Ca4SmO(BO3)3 (Cm): theory against experiment

Volume: calculated: r2SCAN meta-GGA 12.59 Å³/atom; DFT (PBE) 12.92 Å³/atom; r2SCAN+rVV10 12.46 Å³/atom | measured: 12.70 Å³/atom (diffraction); 12.76 Å³/atom (diffraction)